DFT (PBEsol) run on Pd4Zn2AgSn in P4/mmm finished: theoretical energy gap = 0.00 eV
HISS run on Ti3Ir2CuGa2Al in Amm2 finished: mean atomic volume = 14.5 Å3/atom
TPSS run on Sc2AgSn in Fm-3m, at the lattice parameters of Y2AgSn finished: DOS within ~0.2 eV of EF = 1.244 states/eV per atom, average vF = 1.830 10⁵ m/s
DFT (r2SCAN) run on TiB in P21/m finished: mean atomic volume = 10.6 Å3/atom [experiment: TiB (Pnma): volume = 10.67 Å³/atom (diffraction)]
hybrid DFT (HSE06) run on KAgZn3O4 in Cm finished: unit cell dimension a = 11.99 Å, b lattice parameter = 3.334 Å, c = 8.473 Å, density ρ = 5.472 g cm⁻³, mean NN distance = 2.058 Å, conventional unit-cell parameter β = 133.1 °
DFT (r2SCAN) run on ScZrRuCo in P4mm, (100) biaxial strain, ε = +1.2% finished: mean atomic volume = 16.5 Å3/atom
BEEF-vdW run on Cs4BeP2 in R-3m (remark: without LO-TO splitting) finished: highest optical phonon frequency at Γ = 823 cm⁻¹
DFT (r2SCAN) run on InAsS in P21/m (remark: without LO-TO splitting) finished: highest optical phonon frequency at Γ = 295 cm⁻¹
DFT (PBEsol) run on ScPtPdIn in F-43m finished: DOS within ~0.2 eV of EF = 0.472 states/eV per atom, average vF = 6.665 10⁵ m/s, Voigt–Reuss–Hill shear modulus = 37.87 GPa, Hill-averaged Young's modulus = 104.8 GPa, Poisson's ratio (Voigt–Reuss–Hill average) = 0.384
MS-PBEl run on Ag4CaSb2 in R-3m finished: ΔHf = -0.31 eV per atom
DFT (PBEsol) run on MgGa2As2O7 in R32 finished: min. optical phonon freq. at Γ (imag. as negative) = 22.47 cm⁻¹, average ε∞ = 3.640, polarization-averaged long-wavelength refractive index = 1.908, signed birefringence (nε − nω) = -0.139
hybrid DFT (HSE06) run on FeGa in Pm-3m finished: ΔHf = 0.18 eV per atom
r²SCAN+D3(BJ) run on ordered Zr0.75Ti0.25Se0.5Te1.5 in P2/m, (001) biaxial strain, ε = +1% finished: min. optical phonon freq. at Γ (imag. as negative) = 38.82 cm⁻¹
SCAN run on Sr2CuZn in Amm2 (remark: doubtful: it includes the strain energy of another functional's geometry) finished: ΔHf = -0.15 eV per atom
PET-OMat-S+D3(BJ) (machine-learned potential) run on ordered GaTe0.75Se0.25 in Pm, +3% [100]/[010] shear strain finished: min. optical phonon freq. at Γ (imag. as negative) = 43.53 cm⁻¹
mBJ run on ScLiO2 in R-3m finished: conduction-band effective mass = 1.80 mₑ
LAK run on In2Ge2Te7 in Fd-3m finished: DOS within ~0.4 eV of EF = 0.749 states/eV per atom
PET-OMat-S (machine-learned potential) run on ordered Cd0.25Hg0.5Mg0.25S0.25Se0.75 in Pm finished: ΔHf = -0.56 eV per atom
SevenNet-0+D3(BJ) (machine-learned potential) run on ordered CaMgSe1.5S0.5 in Amm2 finished: mean atomic volume = 24.1 Å3/atom
PBEsol+SOC run on Co3Pt3Ni2 in Fmmm finished: magnetization M = 1.00 μB/atom
DFT (r2SCAN) run on ordered Sc0.25In0.25Ga0.5N in C2/m, at the lattice parameters of ScInAl2N4 finished: mean NN distance = 2.124 Å, mean distance d_avg of the 6 nearest atoms from the Ga site = 2.109 Å
HSE06+D3(BJ) run on GeZr4S3Se7 in P3m1, at the lattice parameters of HfZr4S3Se7 finished: theoretical energy gap = 0.35 eV
DFT (PBEsol) run on TiSiN2O in Cc finished: mean atomic volume = 14.1 Å3/atom
DFT (PBEsol) run on Zn4SnSiO8 in I-4 finished: Voigt–Reuss–Hill shear modulus = 31.24 GPa, Hill-averaged Young's modulus = 86.02 GPa, highest zone-center phonon frequency of the computed cell = 844.9 cm⁻¹, Poisson's ratio (Voigt–Reuss–Hill average) = 0.377, longitudinal sound speed in the polycrystalline material = 5.526 km/s, transverse elastic wave velocity in the polycrystal = 2.459 km/s